Formula & Symmetry & Case & Method & Remark & Result & measured \\
\hline
Ba2Y(BO3)2Cl & P21/m & - & r²SCAN & without LO-TO splitting & top optical phonon 1349 cm-1 & - \\
Lu6WO12 & #148 & at 300 K & r²SCAN & - & cubic forces at classical thermal displacements percent of harmonic 15; four phonon percent of heat carrying phonons scattering 14; tunnelling percent of conductivity 12 & - \\
Sn2OF5 & C2/m & - & r²SCAN & - & static permittivity 13.5 & - \\
potassium dodecahydro-closo-dodecaborate (K2B12H12) & #202 & - & r²SCAN & - & highest phonon frequency 2603 cm-1; mean phonon frequency 978 cm-1; Debye temperature of the mean phonon frequency 1876 K; widest phonon gap 1452 cm-1; zero point energy 181.8 meV/atom; isochoric specific heat at 298 K 1.12 J/(g K) & - \\
pyrite-type zinc diselenide & - & n-type carriers & HSE06 + spin-orbit coupling & - & Seebeck coefficient at 600 K (doping 1e+18 per cm³) -656 μV/K; Seebeck coefficient at 600 K (doping 1e+19 per cm³) -458 μV/K; Seebeck coefficient at 600 K (doping 1e+20 per cm³) -265 μV/K; Seebeck coefficient at 600 K (doping 1e+21 per cm³) -101 μV/K & - \\
LiGaRh4O8 & #216 & valence-band holes & r2SCAN + spin-orbit coupling & The undoped crystal's own electrons and holes change the coefficient by 10 μV/K or more up to 10¹⁹ per cm³ at 900 K, and the second set's often at heavier doping and lower temperature too. Those values, of which some even have their sign reversed, hang on the gap, and on giving electrons and holes the same relaxation time. r2SCAN usually makes a gap too narrow. HSE06 gives these bands a gap of 2.67 eV; The holes are so heavy that they may hop rather than move in bands, which the calculation assumes & highest power factor over relaxation time (300 K) 16 ×10¹⁰ W/(m K² s); highest power factor over relaxation time (600 K) 17 ×10¹⁰ W/(m K² s); highest power factor over relaxation time (900 K) 15 ×10¹⁰ W/(m K² s) & - \\
SrY2O4 & Pnma & at 300 K & r²SCAN & - & lattice thermal conductivity (a) 3.1 W/(m K); lattice thermal conductivity (b) 7.2 W/(m K); lattice thermal conductivity (c) 2.9 W/(m K) & thermal conductivity = 7.6 W/(m K) (polycrystal, 99% dense, 300 K, laser flash with DSC heat capacity) \\
ZnS2 & Pa-3 & holes & r2SCAN + spin-orbit coupling & - & Seebeck coefficient at 900 K (doping 1e+18 per cm³) 689 μV/K; Seebeck coefficient at 900 K (doping 1e+19 per cm³) 491 μV/K; Seebeck coefficient at 900 K (doping 1e+20 per cm³) 295 μV/K; Seebeck coefficient at 900 K (doping 1e+21 per cm³) 121 μV/K & - \\
ilmenite sodium antimonate & - & at 600 K & r²SCAN & - & median speed (heat carriers along the best direction) 2.9 km/s; median lifetime (heat carriers along the best direction) 4.7 ps & - \\
alpha-titanium nitride bromide & - & - & r2SCAN+rVV10 & - & rms displacement along one axis at 298 K (Ti) 0.081 Å; rms displacement along one axis at 298 K (N) 0.083 Å; rms displacement along one axis at 298 K (Br) 0.118 Å & - \\
molybdenum trioxide (MoO3) & #7 & - & r²SCAN & - & refractive indices for light polarised (at θ = 76° from z and φ = 0° from x) 1.945; refractive indices for light polarised (at θ = 14° from z and φ = 180° from x) 2.504; refractive indices for light polarised (along b) 2.553 & MoO3 (Pnma): refractive index = 2.3 \\
Na3VOS3 & #36 & n-type carriers & r2SCAN + spin-orbit coupling & The electrons are so heavy that they may hop rather than move in bands, which the calculation assumes & highest power factor over relaxation time (300 K) 9.4 ×10¹⁰ W/(m K² s); highest power factor over relaxation time (600 K) 9.9 ×10¹⁰ W/(m K² s); highest power factor over relaxation time (900 K) 8.7 ×10¹⁰ W/(m K² s) & - \\